crystal	space group	system	theory	remark	result	measured
Zr2NbAu	#123	(110) facet, t_film = 7.3 Å	r2SCAN	-	work function φ 4.08 eV	-
Y2Au2Pb	#136	-	PET-OMat-S (machine-learned potential)	-	polycrystalline shear modulus in the Voigt-Reuss-Hill approximation 26.11 GPa; polycrystalline Young's modulus (Hill) 69.56 GPa; elastic stiffness constant C11 99.31 GPa; elastic stiffness constant C12 60.66 GPa; elastic stiffness constant C13 53.34 GPa; elastic stiffness constant C33 89.96 GPa	-
BaAg2AlSe4	I222	(010) surface, 10.7 Å film	HSE06	-	calculated energy band gap 0.00 eV	-
AgCuZnGeTe4	#82	Cd substitutional on Ag, 12.5% Cd-doped	PBEsol	-	density of states within about 0.4 eV of the Fermi energy 0.204 states/eV per atom	-
PbSnO3	C2/c	-	PBEsol	-	calculated largest energy gap near the Fermi level 1.598 eV; calculated HOMO-LUMO gap 1.598 eV	PbSnO3 (Fd-3m): band gap 2.8 eV (powder, UV-vis diffuse reflectance)
AgSb3	R-3m	-	HSE06	-	calculated energy band gap 0.00 eV	-
Sr2PdPt3Sb4	#115	-	LDA	-	density of states within about 0.4 eV of the Fermi energy 0.478 states/eV per atom	-
MgHgPb2S2Se2	#10	-	r2SCAN	-	Debye temperature from elastic constants 202.2 K	-
MoNi14Ge	#123	Pt substitutional on Ni (site 4 of 5), site fraction 1/28	PBEsol	doubtful: the average over energy may be far from the value at the Fermi level itself, and can even change the other way	degree of spin polarisation around E_F -28.86 %	-
NaZr2TiF11	#12	-	r2SCAN	-	largest local spin magnetic moment μ_spin 1.402 μB	-
La4BiAs2Te	#10	neutral Bi-on-Te antisite defect, 32-atom host supercell	r2SCAN	-	mean outward NN displacement Δr around the defect -0.020 Å; largest host-atom relaxation distance 0.021 Å	-
Pb3SeTe2	#15	-	r2SCAN	-	formation energy per atom -0.55 eV atom⁻¹	-